K2AgSbCl6 (Fm-3m) by LDA → theoretical band-gap energy 1.08 eV
gold gallium bromide AuGaBr4, free-standing 2D crystal by HSE06 → theoretical band-gap energy 1.77 eV
In2BAs3 (P3m1) by HSE06 → theoretical band-gap energy 0.00 eV
ordered Mg0.6Zn0.4S (Immm, orthorhombic), -3% uniaxial strain along [010] by PBE → theoretical band-gap energy 1.19 eV
WMoS4, sheet by HSE06@PBE → theoretical band-gap energy 2.37 eV
Hf-Mn-Sn compound HfMn6Sn6 (P6/mmm, hexagonal), spins ferromagnetic by PBE → theoretical band-gap energy 0.00 eV
Co-Pd compound Co2Pd (P4/mmm, tetragonal), on the lattice of Co2Cu by TPSS → theoretical band-gap energy 0.00 eV
ordered GaSe0.5S0.5 (Pmn21, orthorhombic) by HSE06@PBE → theoretical band-gap energy 2.34 eV
MnCl2 (manganese(II) chloride) (C2/m, monoclinic) by r2SCAN+rVV10 → theoretical band-gap energy 3.02 eV
molybdenum trioxide-II by PBE0@PBE → theoretical band-gap energy 4.04 eV [experiment: MoO3 (orthorhombic layered, Pnma): band gap = 3.0 eV]
PbTiO3 (lead titanate) (P4mm, tetragonal) by rVV10 → theoretical band-gap energy 1.77 eV
SiGe2N4 (R3m, rhombohedral) by HSE06@PBE → theoretical band-gap energy 3.18 eV